A (001) slab of NaCl-type calcium telluride (15.7 Å slab) was studied in PW91, where its calculated energy gap equals 1.6 eV. In experiments on bulk CaTe (Fm-3m), the optical gap is 4.1 eV.
The (11-20) surface of MgZn3O4 [P3m1] (4.9 Å film) was studied in PET-OMat-S+D3(BJ) (machine-learned potential), where its specific surface energy equals 1.4 J/m2.
Within DFT (PBEsol), a (010) slab of ordered TaAs0.5P0.5 [Imm2] (10.2 Å slab) is found to have an electron work function of 4.7 eV.
A neutral Si-on-Co antisite in Co3NiSi8 [Pm-3m] (24-atom cell) was studied in r2SCAN meta-GGA, where its average displacement of first-nearest-neighbor atoms away from the defect site equals 0.131 Å and its maximum host-atom displacement equals 0.131 Å.